{"formula": "AlGa3Sb4 (aluminum gallium antimonide)", "sg": "P-43m", "xc": "r²SCAN", "cell volume per atom [A^3/atom]": 29}
{"formula": "RhMnS4 (rhodium manganese sulfide)", "sg": "P21/c", "xc": "PET-OMat-S (machine-learned potential)", "remark": "without LO-TO splitting", "highest Γ-point phonon frequency [cm-1]": 406}
{"formula": "HfSnS3Se", "sg": "P3m1", "case": "neutral antisite selenium on the tin sublattice (SeSn), 24-atom supercell", "xc": "PBE0@PBE", "calculated maximum bandgap in the neighbourhood of the Fermi energy [eV]": 2.032, "calculated energy gap between occupied and unoccupied states [eV]": 2.032}
{"formula": "Cs3Mg3Br7Cl2", "sg": "C2/m", "xc": "PBEsol", "orientationally averaged effective hole mass (harmonic average) [m₀]": 1.210, "mixing energy relative to CsMgCl3 and CsMgBr3 in the R-3m structure [meV/atom]": 2.904}
{"formula": "CdHgTe2 (cadmium mercury telluride)", "sg": "Pmn21", "xc": "PBE", "remark": "doubtful: the gap is so narrow that the bands may be crossed or inverted", "calculated minimum direct energy gap [eV]": 0.038}
{"formula": "SrIn2P2 (strontium indium phosphide)", "sg": "P63/mmc", "case": "(11-20) surface, 8.3 Å slab", "xc": "PBE", "ionization energy [eV]": 3.6}
{"formula": "tetragonal SnO", "case": "two-dimensional crystal, 2-layer slab", "xc": "r²SCAN+rVV10", "⟨dNN⟩ [angstrom]": 2.221, "thickness between the outermost atoms [angstrom]": 7.183, "average layer spacing d_avg [angstrom]": 4.842}
{"formula": "In2Ga2AlAs5 (indium gallium aluminum arsenide)", "sg": "R3m", "case": "(11-20) surface, 4.1 Å slab", "xc": "LDA", "ionization energy [eV]": 5.3}
{"formula": "intermetallic SrPd5", "sg": "P6/mmm", "case": "neutral palladium monovacancy (VPd) (6-fold site), 36-atom simulation cell, Pd-rich chemical potentials", "xc": "LDA", "energy of formation [eV]": 1.0}
{"formula": "cubic TiC", "xc": "PET-OMAD-S (machine-learned potential)", "cell volume per atom [A^3/atom]": 10, "measured": "volume 10.13 Å³/atom (diffraction)"}
{"formula": "wurtzite SiGe", "sg": "P63mc", "xc": "GFN1-xTB (tight binding)", "cell volume per atom [A^3/atom]": 23}
{"formula": "intermetallic Nb2MoW3", "sg": "P3m1", "xc": "SCAN", "remark": "doubtful: it includes the strain energy of another functional's geometry", "mixing energy relative to NbMo2 and NbW2 in the P-3m1 structure [meV/atom]": -1.133}
{"formula": "α-Si3N4", "case": "sulfur-on-nitrogen substitution (SN) (site 3 of 4), 1-in-16 replacement", "xc": "r²SCAN", "total magnetic moment per cell [Bohr magnetons]": 1, "largest atomic spin magnetic moment [Bohr magnetons]": 0.096}
{"formula": "VS2 (vanadium sulfide)", "sg": "P-3m1", "case": "two-dimensional crystal, 1L", "xc": "PBE", "electron work function [eV]": 5.4}
{"formula": "CoTe2 (cobalt telluride)", "sg": "P-3m1", "xc": "rev-vdW-DF2", "cell volume per atom [A^3/atom]": 22, "measured": "CoTe2 (Pnnm): volume 21.60 Å³/atom (diffraction)"}
{"formula": "intermetallic Be4PdZn", "sg": "F-43m", "case": "indium-on-zinc substitution (InZn), 1-in-4 replacement", "xc": "PBE", "lattice constant a [angstrom]": 6.257, "doped-site bond distance d_avg, averaged over the 16 nearest neighbours [angstrom]": 2.674, "volumetric strain based on volume per atom [%]": 3.468}
{"formula": "Cs2S3 (cesium sulfide)", "sg": "Cmc21", "case": "(100) surface, 15.7 Å slab", "xc": "PBE", "calculated minimum direct energy gap [eV]": 1.421}
{"formula": "Mg4ZnO5", "sg": "R-3m", "case": "Al substituting for Mg (site 2 of 2), 1 in 16", "xc": "PBEsol", "lattice constant a [angstrom]": 2.993, "cell length c [angstrom]": 36.76, "doped-site bond distance d_avg, averaged over the 6 nearest neighbours [angstrom]": 1.973, "volumetric strain based on volume per atom [%]": 0.983}
{"formula": "Al4AsP3", "sg": "P-43m", "xc": "HSE06", "calculated energy gap [eV]": 2.1}
{"formula": "CaCd2C3N6", "sg": "C2/m", "xc": "PBEsol", "density [g/cm³]": 3.959, "⟨dNN⟩ [angstrom]": 1.522, "lattice constant a [angstrom]": 6.175, "cell parameter along the b axis [angstrom]": 10.68, "cell length c [angstrom]": 5.309, "β (conventional cell) [°]": 112.8}
{"formula": "WMo2CrN4 (tungsten molybdenum chromium nitride)", "sg": "P-3m1", "xc": "PBE", "lattice constant a [angstrom]": 2.838, "cell length c [angstrom]": 11.13}
{"formula": "In3GaPSb3", "sg": "Pmm2", "case": "neutral Ga-on-Sb antisite (site 2 of 3), 32-atom cell, from the pure elements", "xc": "PBEsol", "energy of formation [eV]": 1.1}
{"formula": "rocksalt MgO(110) surface", "case": "13.5 Å slab", "xc": "PBEsol+D3(BJ)", "calculated energy gap [eV]": 2.1, "measured": "bulk MgO (Fm-3m): band gap 7.7 eV (approximate)"}
{"formula": "YAlN2 (yttrium aluminum nitride)", "sg": "R-3m", "case": "(11-20) surface, 9.6 Å slab", "xc": "LDA", "ionization energy [eV]": 3.6}
{"formula": "Mn2PAs", "sg": "Pmc21", "xc": "PBEsol", "total magnetic moment per atom [μB per atom]": 0.7}
{"formula": "NbSe2 (niobium selenide)", "sg": "P63/mmc", "case": "two-dimensional crystal, 1L", "xc": "SCAN", "mean density of states in a window of roughly ±0.2 eV centred on EF [states/eV per atom]": 0.855}
{"formula": "YCoC2", "sg": "Amm2", "case": "(010) surface, 4.5 Å film", "xc": "revPBE", "electron work function [eV]": 3.8}
{"formula": "SrCuNiAs2 (strontium copper nickel arsenide)", "sg": "I-4m2", "xc": "PBEsol", "remark": "without LO-TO splitting", "highest Γ-point phonon frequency [cm-1]": 228}
{"formula": "InGaAsBi", "sg": "Pmm2", "case": "neutral antisite indium on the bismuth sublattice (InBi), biaxially strained by +2.4% in the (100) plane (tetragonal {100}), cell of 32 atoms", "xc": "RPBE", "mean density of states in a window of roughly ±0.4 eV centred on EF [states/eV per atom]": 0.183}
{"formula": "Ga2AlAs3 (gallium aluminum arsenide)", "sg": "P3m1", "xc": "SevenNet-l3i5 (machine-learned potential)", "formation energy [eV atom⁻¹]": -0.4}
{"formula": "Si5C3", "sg": "Cm", "case": "(010) surface, 4.8 Å film", "xc": "vdW-DF-C09", "electron work function [eV]": 4.7}
{"formula": "Co3O4 (cobalt oxide)", "sg": "I41/amd", "case": "neutral oxygen monovacancy (VO), 28-atom supercell", "xc": "PBE", "remark": "doubtful: the cells may be in different spin or electronic states, so their differences needn't come from the stated change", "total magnetic moment per cell [Bohr magnetons]": 12}